Simulation summary

| compound | symmetry | system | method | computed VBM–CBM gap [eV] | measured |
|---|---|---|---|---|---|
| α-LiSiNO | - | (100)-oriented surface, 13.0 Å film | DFT-PBEsol | 3.65 | - |
| beta-MoB2 | R-3m | (11-20)-oriented surface, 7.5 Å film | DFT-PBEsol | 0.00 | bulk MoB2 (phase not stated): band gap = 0 eV (a metal, no gap) |
| GaS | R3m | - | PBE+D3(BJ) | 1.53 | GaS (3-layer polytype, R3m): band gap = 2.53 eV (nanostructure, optical) |
| CdSiN2 | R3m | (11-20)-oriented surface, 9.5 Å film | DFT-PBE | 0.33 | - |